How well do first-principles methods describe C12H22CoN4O6 (P-1)?

Volume
- lab: 8.88 Å³/atom (100 K, diffraction)
- calculated, r2SCAN+rVV10: 8.32 Å³/atom